Computed values

crystal & space group & case & theory & remark & highest optical phonon frequency at Γ [1/cm] & experimental value \\
\hline
GaAlAsSb & R3m, no. 160 & -1% biaxial strain parallel to (10$\bar{1}$0) & DFT (PBEsol) & without LO-TO splitting & 331 & - \\
RuSi$_2$ & Fm$\bar{3}$m, no. 225 & lattice parameters set to NiSi$_2$ values & SevenNet-0 (machine-learned potential) & without LO-TO splitting & 304 & - \\
TlGaTe$_2$ & I4/mcm, no. 140 & -4.5% strain applied along the [001] axis & DFT (r2SCAN) & without LO-TO splitting & 236 & - \\
B2 ScRu & - & P = 8 GPa & TPSS & without LO-TO splitting & 242 & - \\
LiPdGa$_2$ & Fm$\bar{3}$m, no. 225 & +2.4% biaxial strain parallel to (001) & AM05 & without LO-TO splitting & 376 & - \\
hcp Ni & P6$_3$/mmc, no. 194 & -2.4% biaxial strain parallel to (11$\bar{2}$0) & DFT (PBEsol) & without LO-TO splitting & 332 & - \\
Hf5Al2C3 & R-3m & - & PET-OMat-S (machine-learned potential) & without LO-TO splitting & 613 & - \\
In$_2$HfNbSi$_2$ & P$\bar{3}$m1, no. 164 & - & SevenNet-0 (machine-learned potential) & without LO-TO splitting & 211 & - \\
Sr4Cl5F3 & P-43m & - & PET-MAD-S 1.6 (machine-learned potential) & without LO-TO splitting & 248 & - \\
PtCo2GaAl2 & Cmmm & - & PET-OMat-S (machine-learned potential) & without LO-TO splitting & 366 & - \\
KMgScN$_2$ & P$\bar{4}$m2, no. 115 & +2.4% axial strain along [001] at fixed cross-section & DFT (PBEsol) & without LO-TO splitting & 501 & - \\
SnSeTe & R3m, no. 160 & lattice parameters set to MoSeTe values & rev-vdW-DF2 & without LO-TO splitting & 163 & - \\
A-type Y$_2$O$_3$ & P$\bar{3}$m1, no. 164 & +1% biaxial strain parallel to (10$\bar{1}$0) & CHGNet 0.3.0 (machine-learned potential) & without LO-TO splitting & 474 & unstrained Y2O3 (Ia-3): highest zone-centre phonon 592 cm⁻¹ (powder, Raman) \\
cubic ZrO$_2$ & - & P = 7.5 GPa & DFT (PBE) & without LO-TO splitting & 574 & ZrO2 (monoclinic, P21/c) at ambient pressure: highest zone-centre phonon 753 cm⁻¹ (powder, Raman spectroscopy) \\
Fe2Co3Au3 & P-4m2 & - & SevenNet-0 (machine-learned potential) & without LO-TO splitting & 204 & - \\
Ta$_2$Ti$_3$CN$_4$ & Cm, no. 8 & - & PET-MAD-S 1.6 (machine-learned potential) & without LO-TO splitting & 653 & - \\